Calculated properties

AgGdOSe (P4/nmm, no. 129)
functional: HSE06 hybrid DFT
cell volume per atom: 18.7 A^3/atom

Ga2ZnCu (Cmcm, no. 63)
functional: PET-MAD-S 1.6 (machine-learned potential)
cell volume per atom: 15.5 A^3/atom

KC2N2I (C2/m)
functional: HSE06 hybrid DFT
cell volume per atom: 26.9 A^3/atom

AgAlSe2 (silver aluminium selenide) (R3m, no. 160)
functional: PBEsol+D3(BJ)
cell volume per atom: 23.9 A^3/atom
measured: AgAlSe2 (I-42d): volume = 23.83 Å³/atom (diffraction)